Calculated properties

Calculations on V₂Co (No. 69) with r2SCAN (remark: without LO-TO splitting) yield a highest zone-center phonon of 283 cm-1.
With PBEsol, we obtain for MnIr (No. 51) (remark: not the ground state; doubtful; without LO-TO splitting) a highest zone-center phonon of 280 cm-1.
Calculations on ZnInAlSeTe3 (P1) with vdW-DF2 (remark: without LO-TO splitting) yield a highest zone-center phonon of 296 cm-1.
With r2SCAN, we obtain for FrLiCdTeSe (No. 20) (remark: doubtful: two programs disagree under PBEsol; without LO-TO splitting) a highest zone-center phonon of 307 cm-1.
With PBEsol, we obtain for IrRhPt₁₀ (No. 139) (remark: without LO-TO splitting) a highest zone-center phonon of 210 cm-1.
With PBEsol, we obtain for Li₂BaSbP (No. 107) (remark: without LO-TO splitting) a highest zone-center phonon of 373 cm-1.
With GFN1-xTB (tight binding), we obtain for omega-phase Ti (remark: without LO-TO splitting) a highest zone-center phonon of 281 cm-1.
With r²SCAN+D3(BJ), we obtain for O (No. 136) (remark: without LO-TO splitting) a highest zone-center phonon of 1618 cm-1.
With PBEsol, we obtain for LuInF₄ (No. 15) (remark: without LO-TO splitting) a highest zone-center phonon of 544 cm-1.
With PBEsol, we obtain for ordered Ga₀.₇₅Al₀.₂₅Sb (No. 38) (+2.4% uniaxial strain along [001], other dimensions held) (remark: without LO-TO splitting) a highest zone-center phonon of 310 cm-1.
Calculations on NbGa (No. 63) with HISS (remark: without LO-TO splitting) yield a highest zone-center phonon of 314 cm-1.
With HISS, we obtain for KNaPH (No. 156) (remark: without LO-TO splitting) a highest zone-center phonon of 2276 cm-1.
With MACE-MPA-0 (machine-learned potential), we obtain for ScNiZn₄ (No. 187) (remark: without LO-TO splitting) a highest zone-center phonon of 294 cm-1.
Calculations on RbNaSe (No. 129) with r²SCAN+D4 (remark: without LO-TO splitting) yield a highest zone-center phonon of 201 cm-1.
Calculations on Mn₂RhB₂ (No. 65) with PET-OMat-S (machine-learned potential) (remark: without LO-TO splitting) yield a highest zone-center phonon of 780 cm-1.
Calculations on rhombohedral S (No. 148) (at 2 GPa) with LDA (remark: without LO-TO splitting) yield a highest zone-center phonon of 438 cm-1. When S (R-3) at ambient pressure is measured, the highest zone-centre phonon is 471 cm⁻¹ (183 K, Raman).
With HSE06, we obtain for Ca₂Cd₃Se₄Te (No. 8) (remark: without LO-TO splitting) a highest zone-center phonon of 200 cm-1.
With PBEsol, we obtain for Hf3Ti2In (Cmmm) (at 3 GPa) (remark: without LO-TO splitting) a highest zone-center phonon of 224 cm-1.
With LDA, we obtain for Hg3Ga3S3Te2Se (P31m) (remark: without LO-TO splitting) a highest zone-center phonon of 355 cm-1.
With HISS, we obtain for V₄MoAl (No. 123) (remark: without LO-TO splitting) a highest zone-center phonon of 355 cm-1.
Calculations on MgHg₂WN₄ (No. 121) with PET-MAD-S 1.6 (machine-learned potential) (remark: without LO-TO splitting) yield a highest zone-center phonon of 848 cm-1.
With PBEsol, we obtain for FeAlF₅ (No. 71) (remark: without LO-TO splitting) a highest zone-center phonon of 692 cm-1.
Calculations on SnGe2Si5 (Pmm2) with r2SCAN (remark: without LO-TO splitting) yield a highest zone-center phonon of 469 cm-1.
Calculations on TiIr (No. 65) (-0.75% biaxial strain in the (001) plane) with HSE06 (remark: without LO-TO splitting) yield a highest zone-center phonon of 334 cm-1.
Calculations on TiSi₃C₄ (No. 160) with PET-OMAD-S (machine-learned potential) (remark: without LO-TO splitting) yield a highest zone-center phonon of 856 cm-1.
Calculations on Ba2MgInZn2Ga4 (C222) (-1% biaxial strain in the (001) plane) with r2SCAN (remark: without LO-TO splitting) yield a highest zone-center phonon of 246 cm-1.
With PET-OMat-S (machine-learned potential), we obtain for MgNbPt₂ (No. 123) (remark: without LO-TO splitting) a highest zone-center phonon of 298 cm-1.
With PBEsol, we obtain for IrSbAs (No. 14) (remark: without LO-TO splitting) a highest zone-center phonon of 296 cm-1.
With PBEsol, we obtain for HgZn₄SeTe₄ (No. 8) (+0.75% biaxial strain in the (001) plane) (remark: without LO-TO splitting) a highest zone-center phonon of 206 cm-1.
Calculations on Al₄CN₂O (No. 121) with r2SCAN (remark: without LO-TO splitting) yield a highest zone-center phonon of 839 cm-1.
Calculations on ScNbO₄ (No. 36) (+0.8% biaxial strain in the (001) plane) with HSE06 (remark: without LO-TO splitting) yield a highest zone-center phonon of 977 cm-1.
With PBEsol, we obtain for B₃As₂Sb (No. 156) (remark: without LO-TO splitting) a highest zone-center phonon of 692 cm-1.